Simulation summary

According to HISS, tetragonal Co2B (100) [I4/mcm] (film thickness 7.4 Å) has a computed band gap of 0.00 eV. In the lab, bulk Co2B (I4/mcm) shows a band gap of 0 eV (a metal, no gap). According to vdW-DF-cx, the (110) surface of Sb2OS2 [Cmc21] (3.7 Å film) (remark: doubtful: it includes the strain energy of another functional's geometry) has a surface energy of 0.50 J/m2. At the DFT (r2SCAN) level, hilgardite-1A (Ca2H2B5O10Cl) [P1] shows a lattice constant a of 6.285 Å, a lattice constant b of 6.468 Å and a lattice constant c of 6.571 Å. At the hybrid DFT (HSE06) level, tetragonal Ni2Rh4Ti2B (101) [I4/mmm] (film thickness 8.8 Å) shows a work function of 5.15 eV. At the PET-OMAD-S+D3(BJ) (machine-learned potential) level, orthorhombic WYN3 (010) [Pmc21] (film thickness 5.9 Å) shows a surface energy of 1.54 J/m2. At the MACE-MPA-0 (machine-learned potential) level, Y5Ga2Ge2 [Cm] shows a shear modulus (Hill average) of 43.12 GPa, a Young's modulus (Hill average) of 105.6 GPa, a highest zone-centre vibration of the computed cell of 188.7 cm⁻¹, an energy of mixing from Y5Ga4 and Y5Ge4 in the C2/m structure of -25.67 meV/atom, a Poisson's ratio (Hill average) of 0.225 and a longitudinal speed of sound in a polycrystal of 4.689 km/s. According to DFT-LDA, RhCu2In [I-4m2] (remark: doubtful: it includes the strain energy of another functional's geometry) has a formation energy of -0.08 eV/atom. At the DFT (PBEsol) level, a neutral missing silver atom (v_Ag) in tetragonal Ag2NaPS4 [I-42m] (vs. pure elements, 32 atoms/cell) shows a formation energy of 0.58 eV. According to DFT (r2SCAN), a neutral missing platinum atom (v_Pt) in tetragonal NiPtCo2 [P4/mmm] (vs. pure elements, 32 atoms/cell) has a formation energy of 2.62 eV. According to r²SCAN+SOC, a neutral missing strontium atom (v_Sr) (site 1 of 3) in orthorhombic Tl3Sr5 [Fmmm] (32-atom supercell, Tl-rich conditions) (remark: doubtful: it includes the strain energy of another functional's geometry) has a formation energy of 0.50 eV. At the DFT (PBEsol) level, tetragonal ZnLa4Mg3 [P4/mmm] shows a density of states within about 0.4 eV of the Fermi level of 0.998 states/eV per atom. According to PBEsol+DMFT, tetragonal Mn5Ta4Ti [P4/mmm] has a largest lasting moment of a d shell in the paramagnet of 0.225 μB, a largest instantaneous moment of a d shell of 1.823 μB and a mass enhancement of the quasiparticles of 1.285. According to DFT (PBEsol), tetragonal In5NiPd4 (110) [P4/mmm] (film thickness 9.0 Å) has a surface energy of 0.96 J/m2. According to SOGGA, an aluminum dopant on a zinc site (Al_Zn) in tetragonal ZnCo3Sc4 [P4/mmm] (1-in-4 replacement) (remark: doubtful: it includes the strain energy of another functional's geometry) has a substitution energy of -0.32 eV. According to OFR2, trigonal Al6Cu3Ru [P3m1] has a density of states within about 0.4 eV of the Fermi level of 0.220 states/eV per atom. At the rVV10 level, an ultrathin sheet of orthorhombic MoWS4 [Cmm2] (4 monolayers) shows a computed band gap of 0.96 eV. In the lab, MoWS4 (alloy, P63/mmc) shows a band gap of 2.2 eV (1 layer, 300 K, scanning tunnelling spectroscopy). According to LDA (VWN), a tantalum dopant on a molybdenum site (Ta_Mo) in rhombohedral MoW7 [R-3m] (1-in-4 replacement) has a density of states within about 0.4 eV of the Fermi level of 0.539 states/eV per atom. At the MS0 level, the (001) surface of MgSn2 [C2/m] (8.6 Å film) shows a density of states within about 0.2 eV of the Fermi level of 0.272 states/eV per atom. At the DFT (PBEsol) level, monoclinic HfCu2Se2S [P21/m] shows an onset of strong absorption (10 per μm) of 1.561 eV, a reflectance at 589 nm of 42.11 %, a refractive index at 589 nm of 4.004, an extinction coefficient at 589 nm of 1.620, a refractive index at 193 nm of 2.083 and an extinction coefficient at 193 nm of 1.767. According to DFT (r2SCAN), O substituting for N in Al3NP2 [Imm2] (1 in 9) has a lattice constant a of 3.647 Å, a lattice constant b of 10.92 Å, a lattice constant c of 5.012 Å and a change in volume per atom of 0.688 %. At the DFT (r2SCAN) level, a zinc dopant on a gallium site (Zn_Ga) in cubic GaPtV6 [Pm-3] (1-in-4 replacement) shows a density of states within about 0.4 eV of the Fermi level of 1.109 states/eV per atom. At the DFT (r2SCAN) level, Ti substituting for Sc (next to 10 Cu and 8 Ni) in Sc2Ni5Cu5 [Pmmm] (1 in 4) shows a density of states within about 0.4 eV of the Fermi level of 0.784 states/eV per atom. According to HISS, monoclinic Zn2Cu4Y3 (110) [C2/m] (film thickness 11.6 Å) has a work function of 3.52 eV. At the hybrid DFT (HSE06) level, orthorhombic PtPdLa2Mg4 [Amm2] shows a bulk modulus of 59 GPa.